compound & symmetry & case & method & V/N [Å^3/atom] & measured \\
\hline
Li2 Pd1 Pt1 Zn4 & R-3m, #166 & under uniaxial strain of -2% in the [11-20] direction & PBEsol & 13.3 & - \\
Ag5 Cl4 F1 & I4/mmm, #139 & under biaxial strain of +2% in the (100) plane & GFN1-xTB (tight binding) & 22.3 & - \\
B1 ZnO & - & - & PBE & 10.1 & ZnO (P63mc): volume = 11.90 Å³/atom (298 K, diffraction) \\
V5B2Si & I4/mcm & - & PBE & 11.2 & volume = 11.38 Å³/atom (diffraction) \\
Al4 Nb1 Sb4 Sc2 V1 & C222, #21 & under biaxial strain of +1.6% in the (010) plane & PBEsol & 19.5 & - \\
NaLiVO2 & Cm & - & MACE-MPA-0 (machine-learned potential) & 13.8 & - \\
cubic Mo$_4$GaS$_8$ & - & - & MACE-MPA-0 (machine-learned potential) & 18.3 & volume = 17.77 Å³/atom (diffraction) \\
Fe1 Pt3 & P4/mmm, #123 & under uniaxial strain of +1.6% in the [001] direction & SevenNet-0 (machine-learned potential) & 14.7 & unstrained Fe1 Pt3 (Pm-3m): volume = 14.42 Å³/atom (diffraction) \\
In3P2As & P3m1 & -1% biaxial strain in the (0001) plane & SevenNet-l3i5 (machine-learned potential) & 27.1 & - \\
HfZr3O8 & Pm & +1.2% biaxial strain in the (001) plane & MACE-MPA-0+D3(BJ) (machine-learned potential) & 12.2 & - \\
Al1 Ge2 O6 Ta1 & P4/mmm, #123 & - & MACE-MPA-0 (machine-learned potential) & 12.0 & - \\
InGaN2 & P3m1 & -1.2% uniaxial strain along [1-100] & PBE & 13.8 & - \\